Compound, Space group, System, Method, Average volume per atom [Å3/atom], observed
KBrF2, R-3m, -, AM05, 25.0, -
Li2O, P4_2/mnm, -, r²SCAN, 9.4, Li2O (Fm-3m): volume 8.22 Å³/atom (diffraction)
PbCdSn2Se4, P2/m, -0.75% uniaxial strain parallel to [100], GGA-PBEsol, 25.8, -
NiCuZnAl, F-43m, -, r²SCAN+rVV10, 12.0, -